Simulation summary

Calculations on Ba substituting for Cs in Cs2AsBr5 (I4mm) (1 in 8) with DFT (PBEsol) yield an energy of substitution of -0.61 eV.

Calculations on a (110)-oriented surface of Nb6CP2 (C2/m) (thickness t = 12.7 Å) with hybrid DFT (HSE06) yield a calculated energy band gap of 0.00 eV.

Calculations on the V_{W}^{0} defect (site 1 of 2) in W2TiSi2C5 (P3m1) (40-atom simulation cell) with DFT (r2SCAN) yield a DOS near EF (about ±0.4 eV) of 0.336 states/eV per atom.

As measured, K2CuNbS4 (Fddd) has a volume of 26.50 Å³/atom (diffraction). With PET-MAD-S 1.6 (machine-learned potential), we obtain for K2CuNbS4 (Fddd) an average volume per atom of 26.5 Å3/atom.

With hybrid DFT (HSE06), we obtain for a (001)-oriented surface of Sc2Se3 (Fddd) (thickness t = 5.7 Å) a valence band maximum below the vacuum level of 5.68 eV.

With DFT (PBEsol), we obtain for CaLa2Pd (Pnma) a Debye temperature ΘD from the average sound velocity of 163.7 K.

Calculations on a neutral Si-on-Ge antisite (next to 2 C) in Ge3Si5C6 (Cm) (42-atom cell) with DFT (LDA) yield a DOS near EF (about ±0.4 eV) of 0.117 states/eV per atom.

Calculations on Rb3NaRu2O8 (P-3m1) with DFT (r2SCAN) yield a largest local magnetic moment (spin contribution) of 0.904 μ_B.

With DFT (r2SCAN), we obtain for the Ru_{Al} defect in ScAlO3 perovskite (Pnma) (1 of 8 replaced) a net spin magnetization integrated over the cell of 1 μ_B and a largest local magnetic moment (spin contribution) of 0.688 μ_B.

Calculations on the Mg_{In}^{0} defect in Mg2InN (R-3m) (relative to the pure elements, supercell of 28 atoms) with optB88-vdW (remark: doubtful: it includes the strain energy of another functional's geometry) yield a formation enthalpy of 0.09 eV.

Calculations on a (10-11)-oriented surface of Co3Sn4 (R-3m) (thickness t = 10.3 Å) with optPBE-vdW (remark: doubtful: it includes the strain energy of another functional's geometry) yield a specific surface energy of 1.10 J/m².

Experimentally, Sr2InSbO6 (P21/c) has an optical gap of 4.0 eV (roughly, leaving aside a weak absorption at lower energies, at room temperature, by diffuse reflectance, on a powder). Calculations on the Cl_{O} defect (site 3 of 3) in Sr2InSbO6 (P2_1/c) (1 of 24 replaced) with hybrid DFT (HSE06) yield a calculated maximum bandgap in the neighbourhood of the Fermi energy of 2.919 eV and a calculated E_gap (HOMO-LUMO) of 0.000 eV.

Calculations on a (100)-oriented surface of Co3Pt3Ni2 (Immm) (thickness t = 3.6 Å) with hybrid DFT (HSE06) yield a calculated energy band gap of 0.00 eV.

With DFT (r2SCAN), we obtain for NiPtSi4 (P4/mmm) a compression modulus of 159 GPa.

Calculations on Cu substituting for Pt in CrPt2Au (P4/mmm) (1 in 16) with DFT (PBEsol) yield a DOS near EF (about ±0.4 eV) of 0.809 states/eV per atom, a spin polarization P close to the Fermi level of 77.82 %, a net spin magnetization integrated over the cell of 26.26 μ_B and a largest local magnetic moment (spin contribution) of 3.061 μ_B.

With DFT (PBEsol), we obtain for a (100)-oriented surface of YPd2Au8 (C2/m) (thickness t = 7.2 Å) (remark: doubtful) a DOS near EF (about ±0.2 eV) of 0.434 states/eV per atom.